{"formula": "cubic rubidium hexaiodotellurate(IV)", "xc": "PBE", "volume [Å³/atom]": 47.1}
{"formula": "ordered Ga0.875Al0.125Sb", "sg": "Pmm2, no. 25", "xc": "PET-MAD-S 1.6 (machine-learned potential)", "volume [Å³/atom]": 29.0}
{"formula": "cubic lead(II) titanate", "sg": "Pm-3m, no. 221", "xc": "r2SCAN", "volume [Å³/atom]": 12.2, "experiment": "PbTiO3 (P4mm): volume 12.63 Å³/atom (diffraction)"}
{"formula": "ordered InSe0.5S0.5", "sg": "Cm, no. 8", "case": "Cm ordered phase, 39% dissimilar pairs", "xc": "PBE+D3(BJ)", "volume [Å³/atom]": 27.8}
{"formula": "InGa2Sb3", "sg": "Imm2, no. 44", "xc": "PBEsol", "volume [Å³/atom]": 30.5}
{"formula": "SiSn", "sg": "I-4m2", "xc": "PET-OMAD-S (machine-learned potential)", "volume [Å³/atom]": 21.1}
{"formula": "AlMoC", "sg": "P31m, no. 157", "xc": "PET-MAD-S 1.6 (machine-learned potential)", "volume [Å³/atom]": 12.0}
{"formula": "LaAgO3", "sg": "R-3c, no. 167", "case": "starting from the R3c structure", "xc": "SevenNet-l3i5 (machine-learned potential)", "volume [Å³/atom]": 14.0}
{"formula": "2H-tungsten(IV) selenide", "sg": "P63/mmc, no. 194", "case": "under 1.5 GPa", "xc": "PBE+D3(BJ)", "volume [Å³/atom]": 19.4, "experiment": "WSe2 (P63/mmc) at ambient pressure: volume 20.15 Å³/atom (diffraction)"}
{"formula": "ordered Sn0.6Ge0.4", "sg": "P4/mbm, no. 127", "case": "-0.5% [110] uniaxial strain", "xc": "SevenNet-l3i5 (machine-learned potential)", "volume [Å³/atom]": 24.6}
{"formula": "Cs2Ge2Br3I3", "sg": "Cm, no. 8", "xc": "PET-OMat-S (machine-learned potential)", "volume [Å³/atom]": 43.1}
{"formula": "KScF4", "sg": "I-4m2", "xc": "revPBE", "volume [Å³/atom]": 19.4, "experiment": "KScF4 (C2/m): volume 16.71 Å³/atom (293 K, diffraction)"}
{"formula": "cubic strontium titanium trioxide", "case": "+0.5% [001] uniaxial strain", "xc": "rigid-ion Morse (force field)", "volume [Å³/atom]": 12.1, "experiment": "unstrained SrTiO3 (Pm-3m): volume 11.91 Å³/atom (diffraction)"}
{"formula": "W2ReS6O3", "sg": "Cmmm, no. 65", "xc": "PBE", "volume [Å³/atom]": 22.6}
{"formula": "Nb3VSe8", "sg": "P3m1, no. 156", "xc": "PBE+D3(BJ)", "volume [Å³/atom]": 20.3}
{"formula": "ordered SnS1.5Se0.5", "sg": "Cm, no. 8", "case": "(100) plane strained biaxially by -0.75%", "xc": "MACE-MPA-0+D3(BJ) (machine-learned potential)", "volume [Å³/atom]": 22.8}
{"formula": "K2NiF4-type Sr2VO4", "xc": "PBEsol", "volume [Å³/atom]": 12.8, "experiment": "volume 13.22 Å³/atom (diffraction)"}
{"formula": "Fe2PtCo", "sg": "Pmmm, no. 47", "xc": "PBEsol", "volume [Å³/atom]": 12.2}
{"formula": "CuTlSe2", "sg": "I-42d, no. 122", "case": "(001) plane strained biaxially by +0.75%", "xc": "PBE+U", "volume [Å³/atom]": 26.8, "experiment": "unstrained CuTlSe2 (I-42d): volume 24.81 Å³/atom (diffraction)"}
{"formula": "NaAg4Sb2", "sg": "R-3m, no. 166", "xc": "SevenNet-0 (machine-learned potential)", "volume [Å³/atom]": 22.8}
{"formula": "HfCoNiSi2", "sg": "C2, no. 5", "xc": "SevenNet-0 (machine-learned potential)", "volume [Å³/atom]": 13.5}
{"formula": "NiFe", "sg": "Pm-3m", "xc": "PET-OMat-S (machine-learned potential)", "volume [Å³/atom]": 11.4, "experiment": "NiFe (P4/mmm): volume 11.49 Å³/atom (diffraction)"}
{"formula": "LiAgIn2S4", "sg": "I-4", "xc": "PBE", "volume [Å³/atom]": 24.3}
{"formula": "4H-carborundum", "xc": "PBE", "volume [Å³/atom]": 10.5, "experiment": "SiC (27-layer polytype, R3m): volume 10.34 Å³/atom (diffraction)"}
{"formula": "In2AlN3", "sg": "P3m1, no. 156", "xc": "PBE", "volume [Å³/atom]": 14.2}
{"formula": "La3Pt3Bi4", "sg": "I-43d", "xc": "PBEsol", "volume [Å³/atom]": 25.8}
{"formula": "LiHgP", "sg": "F-43m, no. 216", "xc": "PBE+D3(BJ)", "volume [Å³/atom]": 18.6}
{"formula": "AgCuAl6", "sg": "P-6m2", "case": "at 2.5 GPa", "xc": "PBEsol", "volume [Å³/atom]": 16.2}
{"formula": "CoPt3Sn4", "sg": "R3m, no. 160", "xc": "PBEsol", "volume [Å³/atom]": 18.2}
{"formula": "cubic potassium cadmium trifluoride", "xc": "MACE-MPA-0 (machine-learned potential)", "volume [Å³/atom]": 18.0, "experiment": "KCdF3 (Pnma): volume 16.13 Å³/atom (diffraction)"}
{"formula": "ordered W0.5Mo0.5Ru3", "sg": "P-6m2, no. 187", "case": "(0001) plane strained biaxially by -2%", "xc": "PBEsol", "volume [Å³/atom]": 13.5}
{"formula": "orthorhombic lutetium chromite", "xc": "PET-OMat-S+D3(BJ) (machine-learned potential)", "remark": "not the ground state", "volume [Å³/atom]": 10.7}